Computed values

Cu2In2Sn (I4/mmm) by DFT (r2SCAN) → cell volume per atom 19.4 A^3/atom
VP2O7 (P-1), (110) surface by DFT (r2SCAN) → E_vac − E_VBM 8.13 eV
W4Ir4In3Ga (P-43m) by DFT (PBEsol) → ρ_calc 14.50 g cm⁻³, E_compound − E_competing phases 335 meV/atom, DOS at the Fermi level 0.03 per eV per atom
Cs2K2PdTe2Cl2 (Pbam) by r²SCAN+rVV10 → cell volume per atom 32.9 A^3/atom
Sr2NF (R-3m) by G0W0@r²SCAN → theoretical fundamental band gap from G₀W₀ 2.96 eV
ThNi3 (P63/mmc) by DFT (r2SCAN) → net spin moment 0.00 μ_B/atom
(102)-oriented Be2GaVN4 surface (I-42m) by DFT (r2SCAN) → E_vac − E_VBM 4.84 eV
Cs2MgI2Br2 (I4/mmm) by hybrid DFT (HSE06) → theoretical min. direct gap 4.36 eV
(010)-oriented MgMoO4 surface (P-1) by DFT (r2SCAN) → surface energy per unit area 0.51 J/m²
Ti5Al11 (C2/m) by DFT (r2SCAN) → net spin moment 0.00 μ_B/atom
CsLiTe (P4/nmm) by r²SCAN+rVV10 → bulk elastic modulus 19 GPa
Sn5O8 (P21/c) by r²SCAN+rVV10 → cell volume per atom 14.2 A^3/atom
LiBeSnPN4 (I-4) by DFT (r2SCAN) → net spin moment 0.00 μ_B/atom
Mn2Co3Ga (P-3m1) by DFT (r2SCAN) → bulk elastic modulus 171 GPa
(100)-oriented Mg5TeSe3S surface (P21) by DFT (r2SCAN) → surface energy per unit area 0.48 J/m²
ZrGeO3 (R-3) by hybrid DFT (HSE06) → theoretical band gap 2.91 eV
(0001)-oriented CdI2-type GeI2 surface by r²SCAN+rVV10 → surface energy per unit area 0.11 J/m²
ScNbO4 (Cmcm) by hybrid DFT (HSE06) → theoretical band gap 5.03 eV; vs measured: ScNbO4 (monoclinic wolframite-type, P2/c): band gap 4.8 eV (powder, UV-vis diffuse reflectance)
rutile-type ZrO2 by r²SCAN+rVV10 → bulk elastic modulus 217 GPa; vs measured: ZrO2 (phase not stated): bulk modulus 212 GPa
MgIn10Se10S6 (P2/m) by r²SCAN+rVV10 → net spin moment 0.00 μ_B/atom
Pt3AuSi (P4/nmm) by DFT (r2SCAN) → net spin moment 0.00 μ_B/atom
Rb4Ca3WO8 (P63/mmc) by G0W0@r²SCAN → theoretical fundamental band gap from G₀W₀ 4.54 eV
PaOs2Si2 (I4/mmm) by DFT (r2SCAN) (remark: the magnetic order is undecided) → largest atom-resolved magnetic moment 0.18 μ_B, spontaneous magnetization 0.03 T, unsigned degree of spin polarisation at EF 18 %, energy of the lowest non-ferromagnetic order relative to the ferromagnetic state 1 meV per magnetic atom
NaCa3Mn6O16 (Cm) by DFT (r2SCAN) → cell volume per atom 11.4 A^3/atom